According to r²SCAN, La2RuP2 in P4/nmm has a formation energy from the elements of -1.4 eV per atom. At the r²SCAN level, Ta2RuPtSn2 in P-4m2 shows a modulus of elasticity in shear of 75 GPa and an E of 198 GPa. According to r²SCAN, TaW4Ge2Si in I4/mcm has an average volume per atom of 15 Å³/atom. At the r²SCAN level, BaSrP4N8 in Imm2 shows an average volume per atom of 13 Å³/atom. At the r²SCAN+rVV10 level, Mn2RhPd in I4/mmm shows a crystal density of 9.37 g/cm3, a cohesive energy of 4.76 eV per atom and a density of states at the Fermi energy of 0.853 per eV per atom. At the r²SCAN level, Ca2ThMn4Si4 in Immm shows a maximum local magnetic moment of 3.73 μB, a μ0M of 0.00 T, an absolute spin polarisation at the Fermi level of 0.0 % and a ferromagnetic stabilization energy relative to the lowest competing magnetic order of -162 meV per magnetic atom. According to r²SCAN, Y3NiIr2Sn3 in P-62m (nonmagnetic calculation) has a crystal density of 9.58 g/cm3, a cohesive energy of 5.40 eV per atom and a density of states at the Fermi energy of 0.44 per eV per atom. According to HSE, KCo2F6 in F-43m has an average volume per atom of 14 Å³/atom. According to r²SCAN+rVV10, Nb7O14I8 in C2/m (nonmagnetic calculation) has an average volume per atom of 24 Å³/atom. When CoO (Fm-3m) is measured, the ordered moment is 3.8 μB (for Co, bulk). According to r²SCAN+U, CoO in Cmc21 has a maximum local magnetic moment of 2.45 μB, a μ0M of 0.00 T and a ferromagnetic stabilization energy relative to the lowest competing magnetic order of -80 meV per magnetic atom. At the r²SCAN level, L21 Ni2VAl shows a formation energy from the elements of -0.4 eV per atom. At the r²SCAN+rVV10 level, Li2Ru in Ibam shows a magnetic moment of 0.0 μB per atom. At the r²SCAN level, LaPtH5 in Pmc21 shows a formation energy from the elements of -0.5 eV per atom. According to r²SCAN, Na2HfO3 in C2/m has an electronic contribution to the dielectric constant from r2SCAN of 3.26. According to r²SCAN+rVV10, antiperovskite Mn3NiN in Pm-3m has a magnetic moment of 0.0 μB per atom. According to r²SCAN, Cs3Zr2F11 in I4/mmm has a formation energy from the elements of -3.7 eV per atom. At the r²SCAN level, SrPd2Cu2Si4 in P42mc shows an average volume per atom of 16 Å³/atom. At the r²SCAN level, Sr2SeS in R-3m shows a magnetic moment of 0.0 μB per atom. At the r²SCAN+rVV10 level, Zr3ON3Br in Cmcm shows a crystal density of 5.60 g/cm3, a decomposition energy ΔEd (compound minus competing phases) of 35 meV/atom and a cohesive energy of 6.81 eV per atom. According to r²SCAN+rVV10, Cs2CuO2 in Ibam has a formation energy from the elements of -1.1 eV per atom. At the r²SCAN+rVV10 level, HfTaTe in P4/nmm shows a crystal density of 11.78 g/cm3, a cohesive energy of 6.36 eV per atom and a density of states at the Fermi energy of 0.569 per eV per atom. According to GGA-PBE, Ba2TlO in I4/mcm has a crystal density of 5.67 g/cm3, a decomposition energy ΔEd (compound minus competing phases) of -2 meV/atom, a cohesive energy of 3.70 eV per atom and a density of states at the Fermi energy of 0.57 per eV per atom. At the r²SCAN level, L21 Co2HfSn shows a calculated energy gap of 0.0 eV. According to r²SCAN+U+rVV10, Ag2Mn3Cl8 in C2/m has an average volume per atom of 23 Å³/atom. At the r²SCAN level, Cu2ZnTcO6 in Fmmm shows an average volume per atom of 11 Å³/atom. When Sr2Mg(BO3)2 (C2/m) is measured, the optical gap is 7.21 eV (single crystal, UV cut-off edge in transmission). According to GGA-PBE, Sr2Mg(BO3)2 in C2/m has a calculated Eg^dir of 4.62 eV. At the r²SCAN level, Sc2Bi in P4/nmm shows a maximum local magnetic moment of 0.37 μB, a μ0M of 0.07 T, an absolute spin polarisation at the Fermi level of 11 % and a ferromagnetic stabilization energy relative to the lowest competing magnetic order of 3 meV per magnetic atom. In experiments on Cr2N (P-31m), the bulk modulus is 275 GPa (powder, synchrotron X-ray diffraction in a diamond anvil cell). According to GGA-PBE, Cr2N in Pnnm (nonmagnetic calculation) has a B0 of 287 GPa. According to r²SCAN+U, KNi2F6 in Fm-3m has a maximum local magnetic moment of 1.48 μB, a μ0M of 0.30 T and an absolute spin polarisation at the Fermi level of 100 %. According to PBE force theorem, mean field, Mn2ZnPo4 in Fd-3m (transition: Curie) has a mean-field Curie temperature from the magnetic force theorem of 321 K. According to r²SCAN+U, Ca3Fe2O5 in P1 has a crystal density of 4.20 g/cm3 and a decomposition energy ΔEd (compound minus competing phases) of 48 meV/atom. At the r²SCAN+rVV10 level, ThOI in P4/nmm shows an average volume per atom of 25 Å³/atom.